DFT results

MACE-MPA-0 (machine-learned potential) predicts that Al<sub>2</sub>PN (#115) has a polycrystalline shear modulus in the Voigt-Reuss-Hill approximation of 52.55 GPa, a polycrystalline Young's modulus (Hill) of 138.5 GPa, an elastic stiffness c11 of 180.9 GPa, an elastic stiffness c12 of 79.00 GPa, an elastic stiffness c13 of 111.4 GPa and an elastic stiffness c33 of 178.5 GPa.
HSE06@PBE gives hexagonal HgO (+1.5% strain along [1-100], no Poisson relaxation) a calculated band gap of 2.24 eV. As measured, unstrained HgO (Pnma) has a band gap of 2.19 eV (powder, photoconductivity).
PET-OMat-S (machine-learned potential) gives ordered Ga<sub>1.5</sub>Al<sub>0.5</sub>O<sub>3</sub> (#146) (+1% biaxial strain parallel to (0001)) an energy relative to the unstrained structure of 2.644 meV per atom and an average in-plane stress (tensile positive) of 4.291 GPa.
DFT-PBE gives 24R-SiC (#160) (uniaxial strain ∥ [1-100]: +1.2%) a calculated band gap of 1.65 eV. Experimentally, unstrained SiC (24R, R3m) has a band gap of 2.73 eV (8 K, exciton energy gap).